Calculated properties

DFT (LDA) predicts that tetragonal Zr2GeSiO8 (space group P-4m2) (biaxial ε∥ = +1.5%, (100) plane) has a volume of 24.4 Å³/atom. DFT-PBEsol predicts that trigonal AlMn7Sc4 (space group P-3m1) (uniaxial strain ∥ [11-20]: -2%) has a density of states within about 0.4 eV of the Fermi level of 1.102 states/eV per atom, an energy relative to the unstrained cell of 2.624 meV/atom and a uniaxial stress, positive in tension of -3.067 GPa. rev-vdW-DF2 predicts that hexagonal AlBNAs (space group P-6m2) has a formation energy of -0.25 eV/atom. HSE06+D3(BJ) predicts that trigonal CdAs2O6 (space group P-31m) ((0001) plane strained biaxially by +3%, remaining dimensions unchanged) has a computed band gap of 3.29 eV. SevenNet-0+D3(BJ) (machine-learned potential) gives In4S3Se3 (space group P2/m) (-1.5% biaxial strain in the (001) plane) an energy relative to the unstrained cell of 3.482 meV/atom and a mean in-plane stress, positive in tension of -1.586 GPa. TPSS gives L12 PtFe3 (uniaxial strain ∥ [001]: -2%) a density of states within about 0.2 eV of the Fermi level of 1.046 states/eV per atom, a spin polarisation near the Fermi level of -52.53 % and a largest spin moment on one atom of 2.644 μB. Experimentally, unstrained PtFe3 (Pm-3m) has an ordered moment of 2.7 μB (for Fe). DFT-r2SCAN gives a sheet of HfPtSSe3 (+3% biaxial strain in its plane) (remark: doubtful) an electron affinity of 4.94 eV. DFT-PBE gives NbBi (space group I41md) (+0.8% biaxial strain in the (001) plane) (remark: without LO-TO splitting) a highest zone-center phonon of 197 cm-1. DFT-PBE gives monoclinic Ti6CN5 (space group C2/m) (biaxial ε∥ = -1.5%, (001) plane) a volume of 9.5 Å³/atom. PBEsol0 predicts that cubic Ag2O (space group Pn-3m) has a computed band gap of 1.93 eV. Measurements on it find a band gap of 1.2 eV. DFT-r2SCAN predicts that orthorhombic TaTiSiGe (space group Pmm2) has a density of states within about 0.2 eV of the Fermi level of 0.482 states/eV per atom. LAK gives pyrite-type PtSb2 (space group Pa-3) (remark: doubtful: it includes the strain energy of another functional's geometry) a formation energy of -0.48 eV/atom. As measured, it has a formation enthalpy of -159.6 kJ/mol (powder, high-temperature direct synthesis calorimetry).